Computed values

Task: estimate the GGA-PBE result for rhombohedral Ti2CN (R-3m) (+4.5% [1-100] uniaxial strain).
Answer: volume 10.2 Å3/atom

Task: estimate the MACE-MPA-0 (machine-learned potential) result for Cs2LiInI6 (P4/mmm) (remark: doubtful: it relaxed to a cell whose proportions differ from the given one's by over 8%).
Answer: volume 45.7 Å3/atom

Task: estimate the PET-MAD-S 1.6 (machine-learned potential) result for Pd3Pb2S2 (R-3m) (-1% uniaxial strain along [11-20]).
Answer: volume 20.8 Å3/atom

Task: estimate the r2SCAN meta-GGA result for CaWO3 (Pm-3m).
Answer: volume 12.3 Å3/atom

Q: What does PET-OMat-S (machine-learned potential) give for tetragonal In2GaBAs4 (I-4) (biaxial ε∥ = +1%, (100) plane)?
A: The volume is 23.6 Å3/atom.

Task: estimate the SevenNet-l3i5 (machine-learned potential) result for cubic perovskite strontium cobaltate (Pm-3m) (biaxial ε∥ = -1%, (111) plane).
Answer: volume 11.4 Å3/atom
When unstrained SrCoO3 (Pm-3m) is measured, the volume is 11.23 Å³/atom (diffraction).

Q: What does PET-MAD-S 1.6 (machine-learned potential) give for hexagonal NiSe (P63/mmc)?
A: The volume is 15.1 Å3/atom.
In experiments on it, the volume is 15.51 Å³/atom (diffraction).

Q: What does GGA-PBEsol give for CdPbSi (P63/mmc)?
A: The volume is 22.7 Å3/atom.

Task: estimate the GFN1-xTB (tight binding) result for monoclinic PbSi5C6 (Cm).
Answer: volume 12.1 Å3/atom

Q: What does GGA-PBEsol give for trigonal Rb2AgI3 (P-3m1)?
A: The volume is 39.2 Å3/atom.
Measurements on Rb2AgI3 (Pnma) find a volume of 41.90 Å³/atom (diffraction).

Q: What does r2SCAN meta-GGA give for Mg2Zn2STe3 (Pmm2)?
A: The volume is 28.3 Å3/atom.

Q: What does SevenNet-l3i5 (machine-learned potential) give for In4HfZrSi2O14 (Cm)?
A: The volume is 14.1 Å3/atom.

Q: What does rev-vdW-DF2 give for cubic germanium(II) sulfide (GeS) (F-43m)?
A: The volume is 27.8 Å3/atom.
In experiments on GeS (Pnma), the volume is 20.48 Å³/atom (diffraction).

Q: What does GGA-PBEsol give for tetragonal InAlPSb (P-4m2)?
A: The volume is 27.0 Å3/atom.

Q: What does MACE-MPA-0 (machine-learned potential) give for L12 PtAu3 (+1% [111] uniaxial strain)?
A: The volume is 17.5 Å3/atom.

Q: What does DFT-LDA give for cubic Ag2NiSn (Fm-3m) (at p = 3 GPa)?
A: The volume is 15.6 Å3/atom.

Task: estimate the r2SCAN meta-GGA result for monoclinic In3Cu5O4 (Cm).
Answer: volume 15.8 Å3/atom

Task: estimate the rigid-ion Morse (force field) result for trigonal ScAl3O6 (P-3m1) (at p = 4 GPa).
Answer: volume 9.4 Å3/atom

Task: estimate the revPBE result for tetragonal ZrTaCu2 (P4mm) (at p = 6 GPa).
Answer: volume 15.9 Å3/atom

Q: What does PBE+U give for LiFe2Co3O8 (R3m)?
A: The volume is 9.8 Å3/atom.

Task: estimate the GGA-PBEsol result for A15 vanadium-gallium.
Answer: volume 13.2 Å3/atom

Task: estimate the rev-vdW-DF2 result for tetragonal calcium pernitride (CaN2) (I4/mmm).
Answer: volume 12.7 Å3/atom

Task: estimate the GGA-PBE result for hexagonal BeLa2Sb2Se (P-6m2).
Answer: volume 36.5 Å3/atom

Task: estimate the r2SCAN+rVV10 result for YScInN3 (P3m1).
Answer: volume 12.8 Å3/atom

Q: What does SevenNet-l3i5 (machine-learned potential) give for tetragonal La2ScAlO6 (P4/mmm) (at p = 5 GPa)?
A: The volume is 11.9 Å3/atom.

Task: estimate the PET-OMat-S (machine-learned potential) result for Fe5Ni (Cmmm).
Answer: volume 11.6 Å3/atom

Q: What does r2SCAN meta-GGA give for Ta2O5 (Pmmn)?
A: The volume is 13.8 Å3/atom.
In experiments on Ta2O5 (Pmmm), the volume is 12.73 Å³/atom (diffraction).

Task: estimate the LDA+U result for hexagonal SnSiO4 (P63mc).
Answer: volume 22.4 Å3/atom

Task: estimate the PET-MAD-S 1.6 (machine-learned potential) result for monoclinic La2Cl3Br3 (Pm).
Answer: volume 29.1 Å3/atom

Q: What does PET-OMAD-S (machine-learned potential) give for hexagonal LaPt2B (P6222) (biaxial ε∥ = +3%, (0001) plane)?
A: The volume is 17.6 Å3/atom.
In experiments on unstrained LaPt2B (P6222), the volume is 17.38 Å³/atom (diffraction).

Q: What does GGA-PBE give for RhTe (P63mc)?
A: The volume is 24.5 Å3/atom.
Experimentally, RhTe (P63/mmc) has a volume of 19.51 Å³/atom (diffraction).

Q: What does GGA-PBEsol give for RuO2 (P42/mnm) (-2.4% biaxial strain in the (001) plane)?
A: The volume is 10.0 Å3/atom.
In the lab, unstrained RuO2 (P42/mnm) shows a volume of 10.46 Å³/atom (diffraction).